Calculated properties

* tistarite (dititanium trioxide): PET-OMat-S (machine-learned potential) volume per atom 10.6 Å^3/atom; vs experimental value: volume = 10.53 Å³/atom (diffraction)
* Cu4CaSrO6 (P21/m, No. 11): r²SCAN0 (remark: doubtful) theoretical VBM–CBM gap 1.04 eV
* CuAl2O4 (copper(II) aluminate) (Fd-3m, No. 227), +1% strain applied along the [001] axis: CHGNet 0.3.0 (machine-learned potential) volume per atom 9.7 Å^3/atom; vs experimental value: unstrained CuAl2O4 (Fd-3m): volume = 9.33 Å³/atom (diffraction)
* HfSe3 (hafnium triselenide) (P21/m, No. 11): r²SCAN+D3(BJ) volume per atom 23.4 Å^3/atom